Task: estimate the GW (G0W0 from LDA) result for HgRbF3 [Pm-3m] (under biaxial strain of +3% in the (001) plane).
Answer: theoretical smallest direct gap 4.561 eV

Q: What does DFT-PBEsol give for beta-Ge3N4 [P63/m] (-3.6% biaxial strain in the (0001) plane)?
A: The theoretical smallest direct gap is 2.612 eV.

Q: What does GFN1-xTB (tight binding) give for ordered W0.25Mo0.75S2 [Imm2] ((010) plane strained biaxially by +1%, remaining dimensions unchanged) (remark: doubtful: it relaxed to a cell whose proportions differ from the given one's by over 8%)?
A: The theoretical smallest direct gap is 1.133 eV.

Task: estimate the DFT-PBEsol result for CdPb3SeTe3 [Amm2].
Answer: theoretical smallest direct gap 0.487 eV

Q: What does HSE06@PBE give for In2GeSiO7 [Cm] (+2% biaxial strain in the (001) plane, other dimensions held)?
A: The theoretical smallest direct gap is 3.948 eV.

Q: What does HSE06@PBE give for AlGa2Sb3 [Imm2] (uniaxial strain ∥ [100]: -3%) (remark: doubtful: the k-mesh, or the interpolation on it, may be too coarse)?
A: The theoretical smallest direct gap is 1.130 eV.

Task: estimate the PW91 result for potassium germanium fluoride [P-3m1] (uniaxial strain ∥ [0001]: +1%).
Answer: theoretical smallest direct gap 6.191 eV

As measured, unstrained LaAlO3 (perovskite, R-3c) has a band gap of 5.6 eV.
Task: estimate the GW (G0W0 from PBE) result for cubic lanthanum aluminum oxide (under biaxial strain of +0.75% in the (001) plane).
Answer: theoretical smallest direct gap 4.850 eV

Experimentally, W0.5Mo0.5SSe (alloy, P63/mmc) has an optical gap of 1.74 eV (nanostructure, UV-Vis absorbance).
Task: estimate the r2SCAN+D3(BJ) result for ordered W0.5Mo0.5SSe [Cm] (under biaxial strain of -1.5% in the (100) plane).
Answer: theoretical smallest direct gap 1.524 eV

Task: estimate the HSE06@PBE result for ferruccite (sodium fluoborate) [Cmcm] (under +3.6% shear between [010] and [001]).
Answer: theoretical smallest direct gap 10.50 eV

Task: estimate the PBE0@PBE result for spinel CdY2S4 [Fd-3m].
Answer: theoretical smallest direct gap 2.833 eV

Q: What does HSE06@PBE give for PbCs2O3 [Cmcm]?
A: The theoretical smallest direct gap is 3.003 eV.

Task: estimate the DFT-PBE result for Sn3GeO8 [P2/m].
Answer: theoretical smallest direct gap 0.599 eV

When unstrained Ga2Se3 (β, Cc) is measured, the band gap is 1.98 eV (300 K, electrical).
Task: estimate the HSE06@PBE result for β-gallium sesquiselenide [Cc] (under biaxial strain of -0.75% in the (001) plane).
Answer: theoretical smallest direct gap 1.975 eV

Task: estimate the DFT (r2SCAN) result for In2Sc5N7 [Immm] (Immm ordering, 48% unlike pairs).
Answer: theoretical smallest direct gap 1.332 eV

Q: What does HSE06@PBE give for ordered ZnIn0.5Al1.5O4 [Cm] (+2% [100] uniaxial strain, lateral dimensions fixed)?
A: The theoretical smallest direct gap is 3.795 eV.

Experimentally, AlP (zincblende, F-43m) has a smallest direct gap of 3.63 eV (at zone centre, extrapolated to 0 K).
Task: estimate the HSE06@PBE result for wurtzite aluminum monophosphide [P6_3mc].
Answer: theoretical smallest direct gap 3.226 eV

Task: estimate the HSE06@PBE result for PbHfCaSrO6 [F-43m].
Answer: theoretical smallest direct gap 4.343 eV

Task: estimate the HSE06@PBE result for ordered K0.5Li0.5TaO3 [R32].
Answer: theoretical smallest direct gap 4.382 eV

Task: estimate the HSE06@PBE result for a free-standing 2D crystal of GeBiSbSe4.
Answer: theoretical smallest direct gap 0.849 eV

Task: estimate the hybrid DFT (HSE06) result for ZrSnO3 [Pm-3m] (lattice fixed to that of PbZrO3).
Answer: theoretical smallest direct gap 2.691 eV

Q: What does HSE06@PBE give for GaBNP [P-6m2] (under biaxial strain of -1.2% in the (0001) plane)?
A: The theoretical smallest direct gap is 0.804 eV.

In the lab, Ga0.75Al0.25N (alloy, P63mc) shows a band gap of 3.95 eV (film, 106 nm, 300 K, spectroscopic ellipsometry).
Q: What does HSE06@PBE give for ordered Ga0.75Al0.25N [Pm] (under +1.5% shear between [010] and [001])?
A: The theoretical smallest direct gap is 3.707 eV.

Experimentally, SrHfO3 (Pnma) has a band gap of 6.1 eV (film, spectroscopic ellipsometry).
Q: What does B3LYP give for strontium hafnium oxide [R3m]?
A: The theoretical smallest direct gap is 6.117 eV.

Task: estimate the HSE06@PBE result for ordered W0.5Mo0.5O3 [P4cc].
Answer: theoretical smallest direct gap 2.464 eV

Q: What does HSE06@PBE give for a sheet of PtS2 (+2.4% biaxial strain in its plane)?
A: The theoretical smallest direct gap is 2.367 eV.

Q: What does DFT (r2SCAN) give for HgPbSeTe [P3m1]?
A: The theoretical smallest direct gap is 0.558 eV.

Task: estimate the DFT-PBEsol result for HfAl2SrO6 [P4/mmm] (external pressure of 10 GPa).
Answer: theoretical smallest direct gap 2.815 eV

Task: estimate the WC result for ordered Ge0.25Si0.75O2 [Cmmm].
Answer: theoretical smallest direct gap 3.479 eV

Experimentally, SnO2 (P42/mnm) has a band gap of 3.6 eV (n-type).
Task: estimate the GW (G0W0 from PBEsol) result for SnO2 [P3221].
Answer: theoretical smallest direct gap 3.306 eV

Q: What does PBE0@PBE give for LuCs3Br6 [Fm-3m]?
A: The theoretical smallest direct gap is 5.966 eV.

Q: What does rev-vdW-DF2 give for HfGeO4 [P321] (at 0.5 GPa)?
A: The theoretical smallest direct gap is 3.883 eV.